Simulation summary

- B2 caesium bromide: r²SCAN+D3 vL 2.61 km s⁻¹, transverse acoustic velocity 1.51 km s⁻¹, Debye temperature 147 K [measured: longitudinal speed of sound = 2.464 km/s (CsCl structure, polycrystal, derived from elastic constants and density, VRH average), transverse speed of sound = 1.413 km/s (CsCl type, single crystal, 286 K, Hill average of single-crystal constants, ultrasonic pulse), Debye temperature = 123 K (CsCl structure, 298 K, from Debye-Waller factors, X-ray/neutron diffraction or Mossbauer)]
- dolomite calcium magnesium dicarbonate (R-3): vdW-DF-cx polycrystalline shear modulus G 45.8 GPa, aggregate Young's modulus 118 GPa, Poisson's ratio of a randomly oriented polycrystal 0.288, elastic constant C11 200 GPa, elastic constant C12 66.7 GPa, elastic constant C13 57.9 GPa [measured: shear modulus = 45.7 GPa (dolomite, single crystal, 298 K, isotropic average), Young's modulus = 116.6 GPa (dolomite), Poisson's ratio = 0.295 (dolomite), C11 = 205 GPa (ultrasonic), C12 = 71 GPa (dolomite), C13 = 57.4 GPa (dolomite, 298 K)]
- Ruddlesden-Popper Sr2TiO4 (I4/mmm): r²SCAN+D3 cell length a 3.875 Å, lattice parameter c 12.542 Å [measured: a = 3.88, c = 12.6 Å (K2NiF4 type, X-ray diffraction)]
- sphalerite-type cadmium(II) telluride: r²SCAN+D3 elastic constant C33 53.0 GPa, elastic constant C44 19.8 GPa, elastic constant C66 19.8 GPa [measured: C44 = 19.6 GPa (zinc blende)]
- scheelite-type europium(II) tungstate: HSEsol εs 10 [measured: static permittivity = 7.3 (scheelite type, at 450 kHz)]
- NaCrSi₂O₆ pyroxene: vdW-DF3-opt2 polycrystalline shear modulus G 72.5 GPa, aggregate Young's modulus 182 GPa, Poisson's ratio of a randomly oriented polycrystal 0.253, elastic constant C11 224 GPa, elastic constant C12 89.7 GPa, elastic constant C13 58.5 GPa
- bismuth orthotantalate (BiTaO₄) (Pnna): r²SCAN0 calculated minimum direct energy gap 5.65 eV [measured: BiTaO4 (P-1): band gap = 3.06 eV (powder, UV-vis diffuse reflectance)]
- calcite-type cadmium(II) carbonate: revTPSS cell length a 4.965 Å, lattice parameter c 16.410 Å [measured: a = 4.92, c = 16.298 Å (calcite type (otavite), 299 K, X-ray diffraction)]
- Cs₄Ge(P₂Se₆)₂ (Pca2₁): AM05 (remark: it relaxed far from the starting structure) formation energy -0.6 eV per atom
- α-dimanganese trioxide (Pbca): HSE06+D3 (remark: in its own antiferromagnetic order) net magnetic moment μ 0.0 μ_B/atom
- Rh₂TiSn (I4/mmm): revPBE+D3 V/N 15 A^3/atom
- perovskite samarium scandium oxide: HSEsol (remark: of the electrons alone, at long wavelengths) refractive index 2.06, double refraction 0.0512 [measured: SmScO3 (Pnma): refractive index = 2.07 (film, ellipsometry at 400 nm)]
- LaIr₂ (Fd-3m): DFT (r2SCAN) V/N 19 A^3/atom [measured: volume = 18.92 Å³/atom (diffraction)]
- TiP-type molybdenum monocarbide: OFR2 incompressibility 345 GPa
- Zn₂MoO₄(SeO₃) (P2₁): revPBE (remark: it relaxed far from the starting structure) cell length a 5.440 Å, unit cell dimension b 9.552 Å, lattice parameter c 7.943 Å, angle between the a and c axes 86.31 °
- YAG (Y3Al5O12) (Ia-3d): r²SCAN+D4 εs 11 [measured: static permittivity = 10.6 (garnet)]